Calculated properties

formula & symmetry & functional & E_form [eV/atom] & experimental value \\
\hline
D019 yttrium trialuminide & - & HSE06 hybrid DFT & -0.49 & formation enthalpy = -186 kJ/mol (give or take 0.019, at 298 K, by high-temperature Calvet calorimetry) \\
Cs2Ag2TiS4 & P4_2/mcm, tetragonal & DFT (PBE) & -1.03 & - \\
double perovskite cesium sodium iron chloride & - & DFT (PBE) & -1.53 & - \\
spinel cadmium chromite & Fd-3m, cubic & DFT (PBEsol) & -1.75 & - \\
SrAuSi3 & I4mm & BLYP & -0.25 & - \\
TaMn2 Laves phase & - & DFT (PBEsol) & -0.22 & formation enthalpy = -43 kJ/mol (give or take 0.026, by direct synthesis calorimetry) \\
MnNi & P4/mmm, tetragonal & r2SCAN+D3 & -0.29 & - \\
ferberite (FeWO4) & P2/c & revTPSS & -1.73 & formation enthalpy = -1154.8 kJ/mol (ferberite, 298.15 K) \\
Tb4GaSbS9 & Aea2 & DFT (PBE) & -1.56 & - \\
γ-cuprous iodide & F-43m, cubic & optB88-vdW & -0.15 & formation enthalpy = -67.8 kJ/mol (298.15 K) \\
diopside (calcium magnesium metasilicate) & C2/c, monoclinic & DFT-LDA & -3.29 & formation enthalpy = -3206.2 kJ/mol (diopside, 298 K) \\
NbS2Cl2 & C2/m & SCAN & -1.24 & - \\
thorium oxide & Fm-3m, cubic & optB86b-vdW & -4.08 & formation enthalpy = -292 kcal/mol (298 K) \\
HgF & I4/mmm & BEEF-vdW & -1.20 & formation enthalpy = -485 kJ/mol for Hg2F2 (298 K) \\
cubic aluminum nitride & F-43m, cubic & revPBE+D3 & -1.40 & AlN (hexagonal, P63mc): formation enthalpy = -318 kJ/mol (298 K) \\
CoGa3 & P4_2/mnm, tetragonal & revTPSS & -0.30 & formation enthalpy = -117.6 kJ/mol (powder, 298 K, direct synthesis calorimetry) \\